Simulation summary

Within DFT (PBEsol), ScRbTe2 (R-3m, No. 166) is found to have a calculated band gap of 0.71 eV.
Within hybrid DFT (HSE06), Mo substituting for Cu in Cu3N (Pm-3m) (1 in 24) (remark: doubtful: differences from other cells or methods may come from unequal k-meshes, smearings or other settings) is found to have a maximum site-projected spin moment of 0.536 Bohr magnetons.
Within DFT (PBEsol), the (110) face of IrMnCrSi (F-43m, No. 216) (4.1 Å film) is found to have an E_vac − EF of 4.49 eV.
Within DFT (r2SCAN), the Pb(Al) defect in AlZnZr2 (I4/mmm, No. 139) (1 in 8) is found to have a lattice parameter a of 4.350 angstrom, a c-axis length of 8.060 angstrom, an average distance from the impurity site to the 12 nearest atoms of 3.066 angstrom and a relative change in volume per atom of 1.405 %.
The Sb(Ge) defect (9-fold site) in Sr5Ge3 (I4/mcm, No. 140) (1 in 12) was studied in DFT (r2SCAN), where its lattice parameter a equals 8.183 angstrom, its c-axis length equals 15.86 angstrom, its average distance from the dopant atom to the nearest neighboring atom equals 2.723 angstrom and its relative change in volume per atom equals 1.023 %.
NiTiHfSi2 (Pmc21, No. 26) was studied in hybrid DFT (HSE06), where its bulk modulus B equals 172 GPa.
Within DFT (r2SCAN), the (11-20) surface of Ni2Au3CuSn6 (P-31m) (7.2 Å film) is found to have a calculated band gap of 0.00 eV.
Fe substituting for Co (9-fold site) in Co5Sn7 (I4mm) (1 in 15) was studied in SevenNet-l3i5 (machine-learned potential), where its substitution energy E_sub equals 0.21 eV.
Within GW (G0W0@r²SCAN), the (001) face of Ca2PN3 (Cmce, No. 64) (5.6 Å film) is found to have a calculated band gap of 3.85 eV.
The Ge(As) defect (site 1 of 4) in In4CdAs4Se (R3m, No. 160) (1 in 16) was studied in vdW-DF2 (remark: doubtful: it includes the strain energy of another functional's geometry), where its substitution energy E_sub equals 1.00 eV.
Within DFT (r2SCAN), Lu2AlGaC2 (Pm) is found to have a bulk modulus B of 115 GPa.
Within DFT (LDA), a (110)-oriented slab of BiRb3 (about 10 Å thick) is found to have a N(E) within ~0.2 eV of EF of 0.761 states/eV per atom.
The Vac(Te) (q = 0) defect in NbTeBr3 (P2/c, No. 13) (40-atom cell) was studied in r²SCAN+D3(BJ), where its mean outward displacement of first-shell atoms from the defect site equals -0.388 angstrom and its largest displacement of a host atom equals 1.305 angstrom.
A neutral P vacancy in a sheet of AuPS2 (32-atom cell, from the pure elements) was studied in hybrid DFT (HSE06) (remark: doubtful: it includes the strain energy of another functional's geometry), where its formation energy E_f equals 1.08 eV.
Within DFT (PBEsol), La2FeAlO6 (I4/m) (remark: not the ground state) is found to have a harmonic mean of the directional hole effective masses of 1.514 m0 and a maximum site-projected spin moment of 3.872 Bohr magnetons.
Within vdW-DF3-opt2, Sb2H8IBr (P4mm) is found to have a harmonic mean of the directional hole effective masses of 0.554 m0, a Voigt–Reuss–Hill shear modulus of 9.53 GPa, a polycrystalline Young's modulus (Hill) of 24.46 GPa, a frequency of the highest optical mode at Γ in the computed cell of 1905 1/cm, a ΔH_mix relative to SbH4Br (P4/nmm) and SbH4I (P4/nmm) of 4.970 meV atom⁻¹ and a Poisson's ratio (Voigt–Reuss–Hill average) of 0.283.
Within vdW-DF3-opt2, Ga3Au4La2Si (C222, No. 21) is found to have a N(E) within ~0.4 eV of EF of 0.508 states/eV per atom.
Ta3NbMo2 (P4/mmm) was studied in PET-OMat-S (machine-learned potential), where its bulk modulus B equals 205 GPa.
Within TM, Ga substituting for In in LaPd9In2 (P4/mmm) (1 in 4) is found to have a N(E) within ~0.4 eV of EF of 0.658 states/eV per atom.
The (010) face of SnIn2Pd2RhY3 (Amm2, No. 38) (13.2 Å film) was studied in HSE12s, where its calculated band gap equals 0.00 eV.
Within hybrid DFT (HSE06), ordered Hf3.5Ti0.5ZnGeC2 (P3m1, No. 156) (middle pair) (remark: doubtful: it includes the strain energy of another functional's geometry) is found to have an E(pair) − E(isolated defects) of -0.015 eV.
Hf2ZrTiSe8 (C2/m) was studied in HSE06+D3, where its lattice parameter a equals 12.55 angstrom, its lattice parameter b equals 7.400 angstrom, its c-axis length equals 8.968 angstrom, its crystal density equals 6.297 g cm⁻³, its mean distance to the closest neighbouring atom equals 2.606 angstrom and its conventional unit cell angle β equals 134.4 degrees.
Within optB88-vdW, the Vac(Se) (q = 0) defect in Mo3TaS7Se (P3m1, No. 156) (48-atom cell) is found to have a N(E) within ~0.4 eV of EF of 0.241 states/eV per atom.
Within MS2, KRuS3 (R-3m) (remark: doubtful: it includes the strain energy of another functional's geometry) is found to have a ΔHf of -0.60 eV per atom.
Within DFT (r2SCAN), the Se(i) (q = 0) defect in ordered CdS0.2Se0.2Te0.6 (Cm, No. 8) (30-atom cell, from the pure elements) is found to have a formation energy E_f of 0.84 eV.
A neutral Hf vacancy in SrHfIr2Al (I-4m2) (25-atom cell, from the pure elements) was studied in r²SCAN+SOC (remark: doubtful: it includes the strain energy of another functional's geometry), where its formation energy E_f equals 3.39 eV.
wolframite WNiO4 was studied in BEEF-vdW (remark: not the ground state), where its maximum site-projected spin moment equals 1.577 Bohr magnetons. In experiments on WNiO4 (P2/c), the ordered moment is 2.25 μB (single crystal, for Ni, single-crystal neutron diffraction).
Within r²SCAN+rVV10, rhombohedral FeLaO3 is found to have a N(E) within ~0.4 eV of EF of 0.217 states/eV per atom, a spin polarization P close to the Fermi level of -29.14 % and a maximum site-projected spin moment of 3.985 Bohr magnetons. Experiment gives FeLaO3 (orthorhombic perovskite, Pnma) an ordered moment of 4.4 μB (for Fe, neutron diffraction).
Within DFT (r2SCAN), ordered Sc4CNSe1.5S0.5 (C2/m, No. 12) is found to have a ΔHf of -1.73 eV per atom.
Within DFT (r2SCAN), ordered Mg0.25Cd0.5Hg0.25S (Pm, No. 6) is found to have a lattice parameter a of 6.725 angstrom, a lattice parameter b of 4.141 angstrom and a c-axis length of 7.137 angstrom.
InIr2Ca2 (P4/mbm, No. 127) was studied in hybrid DFT (HSE06), where its N(E) within ~0.2 eV of EF equals 0.186 states/eV per atom.
Within DFT (LDA), Ti2Fe3As2 (R3m) is found to have a ΔHf of -0.70 eV per atom.